Simulation summary

- TiZr2WSi4 (Pmm2): GGA-PBEsol cell volume per atom 16 Å^3/atom
- Mg6SeTe5 (Cm): PET-MAD-S 1.6 (machine-learned potential) cell volume per atom 32 Å^3/atom
- Ga8P7As (F-43m): PET-OMat-S (machine-learned potential) cell volume per atom 21 Å^3/atom
- CuSn4 (Ccce), (010) plane strained biaxially by +3%: MACE-MPA-0 (machine-learned potential) cell volume per atom 25 Å^3/atom
- demicheleite-(I) (BiSI) (Pnma), -3% uniaxial strain along [100]: r²SCAN+D3(BJ) cell volume per atom 31 Å^3/atom [lab value: unstrained BiSI (Pnma): volume = 29.62 Å³/atom (diffraction)]
- Li3SnC2 (Imm2): GGA-PBE cell volume per atom 17 Å^3/atom
- BaNa2S2 (P-3m1): MACE-MPA-0 (machine-learned potential) cell volume per atom 28 Å^3/atom
- goethite (HFeO2) (Pnma), nonmagnetic calculation: GGA-PBE cell volume per atom 8 Å^3/atom [lab value: HFeO2 (Pnma): volume = 8.55 Å³/atom (298 K, diffraction)]
- chalcopyrite AgInSe2 (I-42d): GGA-PBEsol cell volume per atom 27 Å^3/atom [lab value: volume = 27.27 Å³/atom (diffraction)]
- B2 RhFe (Pm-3m): AM05 cell volume per atom 13 Å^3/atom [lab value: volume = 13.41 Å³/atom (diffraction)]
- In2AsSb (P3m1), at a pressure of 3 GPa: GGA-PBEsol cell volume per atom 29 Å^3/atom
- V3Al2N (P4132), (001) plane strained biaxially by +2%: GGA-PBEsol cell volume per atom 12 Å^3/atom